{"compound": "Cd7Se6Te", "space_group": "C2/m, monoclinic", "method": "PBEsol", "theoretical E_g [eV]": 0.00}
{"compound": "Pd2NiIn4", "space_group": "R-3m, rhombohedral", "method": "HSE06", "theoretical E_g [eV]": 0.00}
{"compound": "AuSb3O6", "space_group": "P2/m, monoclinic", "system": "at 5 GPa", "method": "HSE06", "theoretical E_g [eV]": 1.37}
{"compound": "manganese disulfide", "space_group": "P-3m1, trigonal", "system": "+1.2% biaxial strain in the (0001) plane", "method": "PBEsol+DMFT", "theoretical E_g [eV]": 0.00, "expt.": "unstrained MnS2 (Pa-3): band gap = 2.0 eV (approximate value quoted from Zhou et al.)"}
{"compound": "Zn2AlO4", "space_group": "I4/mmm, tetragonal", "method": "r²SCAN", "theoretical E_g [eV]": 0.00}
{"compound": "ZnIn3AsTe4", "space_group": "P1, triclinic", "system": "P1 order with 44% unlike pairs", "method": "HLE16", "theoretical E_g [eV]": 1.17}
{"compound": "Ti3NbC2N2", "space_group": "R3m, rhombohedral", "system": "-4.5% uniaxial strain along [11-20]", "method": "rev-vdW-DF2", "theoretical E_g [eV]": 0.00}
{"compound": "Al3VO7", "space_group": "R3m, rhombohedral", "method": "GW (G0W0 from r2SCAN)", "theoretical E_g [eV]": 6.28}
{"compound": "α-PbO2-type germanium dioxide", "system": "-3% biaxial strain in the (010) plane, other dimensions held", "method": "r²SCAN", "theoretical E_g [eV]": 3.56, "expt.": "unstrained GeO2 (rutile, P42/mnm): optical gap = 5.35 eV (direct-allowed transition)"}
{"compound": "CsCdCl2Br", "space_group": "P4/mmm, tetragonal", "method": "GW (G0W0 from HSE06)", "theoretical E_g [eV]": 3.64}
{"compound": "Cd6TiO8", "space_group": "Fm-3m, cubic", "system": "at 2 GPa", "method": "HSE06", "theoretical E_g [eV]": 1.68}
{"compound": "C17H10FN3O2", "space_group": "P-1, triclinic", "system": "at 3 GPa", "method": "HSE06+D3(BJ)", "remark": "doubtful: the cell isn't fully relaxed", "theoretical E_g [eV]": 3.06}
{"compound": "Y2TaNbO8", "space_group": "P2", "method": "SCAN", "theoretical E_g [eV]": 4.03}
{"compound": "diiron boride", "space_group": "I4/mcm, tetragonal", "system": "+2.4% biaxial strain in the (001) plane, other dimensions held", "method": "r2SCAN+rVV10", "theoretical E_g [eV]": 0.00, "expt.": "unstrained Fe2B (I4/mcm): band gap = 0 eV (a metal, no gap)"}
{"compound": "Cu2Cr3SbS8", "space_group": "R-3m, rhombohedral", "method": "PBEsol+DMFT", "theoretical E_g [eV]": 0.00}
{"compound": "SnGePb6", "space_group": "Pmm2, orthorhombic", "system": "at 1 GPa", "method": "LDA", "theoretical E_g [eV]": 0.00}
{"compound": "LaAlS3", "space_group": "Pm-3m, cubic", "method": "HSE06", "theoretical E_g [eV]": 0.51}
{"compound": "CuGeF6", "space_group": "R-3, rhombohedral", "method": "WC", "theoretical E_g [eV]": 0.00}
{"compound": "Nb2VMn3", "space_group": "P6_3/mmc, hexagonal", "system": "spins parallel", "method": "PBEsol", "theoretical E_g [eV]": 0.00}
{"compound": "C4H8I4Sn", "space_group": "P-42_1c, tetragonal", "system": "at 1.5 GPa", "method": "r2SCAN+D3(BJ)", "theoretical E_g [eV]": 3.28}
{"compound": "La4SiGeBr4", "space_group": "P2/m, monoclinic", "system": "+3.6% shear strain between [100] and [010]", "method": "EV93", "theoretical E_g [eV]": 0.46}
{"compound": "C20H12N4S4", "space_group": "C2/c, monoclinic", "system": "at 2 GPa", "method": "HSE06+D3(BJ)", "theoretical E_g [eV]": 1.80}
{"compound": "ZrNiSi3", "space_group": "Cmmm", "system": "at 12 GPa", "method": "HSE06", "theoretical E_g [eV]": 0.00}
{"compound": "Ba2YZrO6", "space_group": "C2/m, monoclinic", "system": "+1.5% biaxial strain in the (010) plane", "method": "LDA", "theoretical E_g [eV]": 0.00}
{"compound": "Y8C2BiPb3", "space_group": "Amm2", "method": "HSE12s", "theoretical E_g [eV]": 0.00}
{"compound": "carbon disulfide", "space_group": "P4_2/mnm, tetragonal", "method": "GW (G0W0 from r2SCAN)", "theoretical E_g [eV]": 6.10}
{"compound": "Lu2Ni8ZnAu", "space_group": "P-4m2, tetragonal", "method": "N12", "theoretical E_g [eV]": 0.00}
{"compound": "HfSn2PtSe8", "space_group": "P2/m, monoclinic", "method": "HSE06+D3", "theoretical E_g [eV]": 0.98}
{"compound": "V4CdO10", "space_group": "Amm2, orthorhombic", "system": "+0.75% uniaxial strain along [001]", "method": "HSE06", "remark": "doubtful", "theoretical E_g [eV]": 1.64}
{"compound": "B4NP2Sb", "space_group": "P3m1", "method": "AM05", "theoretical E_g [eV]": 0.00}
{"compound": "Cs2Ca2PAs", "space_group": "P4mm, tetragonal", "system": "on the lattice of Cs2Sr2PAs", "method": "B1WC", "theoretical E_g [eV]": 2.03}
{"compound": "delafossite copper gallium oxide", "space_group": "R-3m, rhombohedral", "system": "+0.75% uniaxial strain along [11-20]", "method": "AM05", "theoretical E_g [eV]": 0.90, "expt.": "unstrained CuGaO2 (R-3m): band gap = 2.55 eV (powder, optical absorption)"}